Crystal	Symmetry	observed	Method	Result
C	Cmcm	C (diamond, Fd-3m): smallest direct gap = 7.3 eV (298 K)	DFT-LDA	theoretical minimum direct band gap 3.601 eV
c-Si	-	Poisson's ratio = 0.22 (diamond, single crystal), Knoop hardness = 1150 kgf/mm² (cubic, 298 K), longitudinal speed of sound = 8.4 km/s (298 K), transverse speed of sound = 5.41 km/s, Debye temperature = 645 K (compiled low-temperature limit)	DFT-LDA	Poisson's ratio (Voigt–Reuss–Hill average) 0.224; Vickers hardness (empirical model) 9.891 GPa; longitudinal sound velocity v_l (polycrystalline) 8.788 km s⁻¹; shear sound speed (polycrystalline) 5.242 km s⁻¹; Debye temperature derived from elastic moduli 641.1 K